Simulation summary

## AlGaSb2 [No. 160], -2.25% uniaxial strain along [0001]
HSE06@PBE results
computed minimum direct band gap: 0.605 eV

## B3 zinc oxide, -4.5% biaxial strain in the (110) plane
WC results
total energy per atom referenced to zero strain: 30.46 meV atom⁻¹
mean in-plane stress σ∥ (positive = tensile): -8.774 GPa

## HfSSe, two-dimensional (2D) nanosheet, +2.4% biaxial strain in its plane
r2SCAN meta-GGA results
average nearest-neighbor distance: 2.602 Å
height difference Δz between the highest and lowest atoms: 3.112 Å
minimum distance from Se to its nearest neighbors: 2.682 Å
first-shell Se bond distance (max.): 2.689 Å

## As3Ga4P [No. 38]
r2SCAN meta-GGA results
a: 3.970 Å
lattice parameter b: 7.938 Å
c-axis lattice parameter: 11.22 Å
mass density: 5.023 g cm⁻³
average nearest-neighbor distance: 2.409 Å
minimum distance from P to its nearest neighbors: 2.384 Å

## AsIZn2 [No. 160]
DFT-LDA results
min. optical phonon freq. at Γ (imag. as negative): 34.20 cm^-1

## Al2AsGa2P3 [No. 42]
rSCAN results
reciprocal of the direction-averaged inverse hole effective mass: 0.266 m₀

## SiSn [No. 186]
HSE06 hybrid DFT results
computed minimum direct band gap: 0.780 eV

## Al2PAs [P-4m2]
DFT (PBEsol) results
computed E_gap: 1.1 eV

## Ni (nickel) [No. 139]
EAM (force field) results
volume per atom: 11 Å³ per atom
expt.: Ni (Fm-3m): volume = 10.94 Å³/atom (293 K, diffraction)

## CsCl-type RuSi [Pm-3m], +1.2% shear strain between [001] and [110]
r2SCAN meta-GGA results
remark: doubtful
N(E) within ~0.2 eV of EF: 0.106 states/eV per atom

## orthorhombic ruthenium diboride, +2% uniaxial strain along [001]
DFT (PBEsol) results
volume per atom: 9 Å³ per atom
expt.: unstrained RuB2 (Pmmn): volume = 8.97 Å³/atom (diffraction)

## Br2ClCs3 [No. 187]
HSE03 results
computed minimum direct band gap: 5.227 eV

## CoIr [No. 164]
DFT (PBE) results
N(E) within ~0.2 eV of EF: 1.037 states/eV per atom
spin polarization around the Fermi energy: -11.61 %
largest on-site spin moment: 1.688 Bohr magnetons

## Cs2LuAgI6 [Fm-3m], +1.5% shear strain between [110] and [001]
DFT (PBE) results
computed E_gap: 2.1 eV

## Cs2MnS2 [No. 72], +1.5% uniaxial strain along [001]
WC results
largest on-site spin moment: 4.292 Bohr magnetons

## Gd5Ru3Zn2 [No. 199]
PBE+U results
largest on-site spin moment: 6.960 Bohr magnetons